* SnCdCu₂Te₄ in I4̄2m, uniaxial strain ∥ [001]: -0.8%: MACE-MPA-0 (machine-learned potential) lowest optical phonon frequency at Γ (imaginary shown as negative) 43.95 cm-1
* TaTiCSe₂ in P3m1: HSE06+D3(BJ) lowest optical phonon frequency at Γ (imaginary shown as negative) 107.4 cm-1
* Mg2LaAg2 in I4/mmm: PET-OMat-S (machine-learned potential) lowest optical phonon frequency at Γ (imaginary shown as negative) 76.57 cm-1
* LiCu6In in P-6m2: HSE06 ΔH_f -0.05 eV per atom
* K₆B₂Sb₂AsP in P1: r²SCAN ΔH_f -0.43 eV per atom
* Al₃As₂Sb in I4̄m2, (110) biaxial strain, ε = +2.25%: r²SCAN lowest optical phonon frequency at Γ (imaginary shown as negative) 77.90 cm-1, average lattice thermal conductivity at 300 K 45.10 W/m·K, basal-plane (⊥ c) lattice thermal conductivity at T = 300 K 51.49 W/m·K, isotopically pure lattice thermal conductivity κ_pure at 300 K, averaged over x, y and z 46.15 W/m·K
* PbCs₂SeSO₈ in R3m: TM ΔH_f -1.55 eV per atom
* Ti2Al2CN in Imm2: GGA-PBEsol bulk modulus 162 GPa
* GaZn₃Ti₂ in Pmm2: MACE-MPA-0 (machine-learned potential) bulk modulus 110 GPa
* NbGaO₄ in I4̄: HSE06 computed band gap 6.57 eV
* ordered ZnS₀.₂Te₀.₈ in R3m: PET-MAD-S 1.6 (machine-learned potential) bulk modulus 51 GPa
* PbAg₂O₂ in C2/c: GGA-PBEsol mean atomic volume 17.0 Å³ per atom; vs expt.: volume 17.30 Å³/atom (diffraction)